DFT results

Crystal & Symmetry & Case & Theory & Volume [Å³ per atom] & measured \\
\hline
Al$_2$Ir$_3$Zr$_2$ & R-3m & - & DFT-r2SCAN & 17.4 & - \\
As$_2$Ge$_2$NbTi & P4mm & - & rev-vdW-DF2 & 17.2 & - \\
θ-TaN & P-6m2 & - & DFT-r2SCAN & 10.8 & volume 10.78 Å³/atom (diffraction) \\
Al$_3$Li$_2$Sr & P6/mmm & - & DFT (LDA) & 19.5 & - \\
Sr2SnO4 & Cmce & -3% biaxial strain in the (100) plane & DFT-PBEsol & 14.3 & - \\
IrRh$_3$ & I4/mmm & - & DFT-HSE06 & 13.6 & - \\
CdCl$_4$Na$_2$ & Cmmm & - & LAK & 24.3 & - \\
TiMoSi4C6 & Pmm2 & - & HISS & 11.0 & - \\